Calculated properties

| compound | space group | system | expt. | theory | remark | volume per atom [Å³/atom] |
|---|---|---|---|---|---|---|
| GaLiSTe | I212121, no. 24 | - | - | PET-OMAD-S (machine-learned potential) | - | 23.9 |
| Nb4B2SnS | P-6m2, no. 187 | - | - | MS2 | - | 15.2 |
| RbCsS | R-3m, no. 166 | - | - | PET-OMAD-S (machine-learned potential) | - | 40.3 |
| AuLaNaP | F-43m, no. 216 | - | - | SCAN | - | 23.1 |
| SnSrS3 | C2/m, no. 12 | - | - | HSEsol | - | 23.7 |
| Ni2RhSc | P4/mmm, no. 123 | - | - | DFT (LDA) | doubtful | 12.6 |
| PdNi2Sn4 | R-3m | at 4 GPa | - | MACE-MPA-0 (machine-learned potential) | - | 19.0 |
| PdNb5 | Cmmm, no. 65 | -2% biaxial strain in the (010) plane | - | PET-OMat-S (machine-learned potential) | - | 17.5 |
| In2Y2S | R-3m, no. 166 | +2% biaxial strain in the (0001) plane | - | r2SCAN+D3(BJ) | - | 26.8 |
| wurtzite CdS | P63mc | +4.5% biaxial strain in the (0001) plane | unstrained CdS (P63mc): volume = 25.12 Å³/atom (diffraction) | DFT (r2SCAN) | - | 26.6 |
| CdCaAsH | P63mc, no. 186 | - | - | r2SCAN+D3(BJ) | - | 19.8 |
| Ag8Ni | I4/mmm, no. 139 | - | - | hybrid DFT (HSE06) | - | 16.9 |
| AgInTe2 | I-42d | - | volume = 33.02 Å³/atom (diffraction) | PET-MAD-S 1.6 (machine-learned potential) | - | 34.1 |
| CdCN2 | I-4m2, no. 119 | - | CdCN2 (R-3m): volume = 13.10 Å³/atom (diffraction) | r2SCAN-L | - | 17.0 |
| Rh2Ti | P63/mmc, no. 194 | - | - | N12 | - | 14.1 |
| CaSrRa2Br8 | C2/m, no. 12 | - | - | PET-MAD-S 1.6 (machine-learned potential) | - | 36.5 |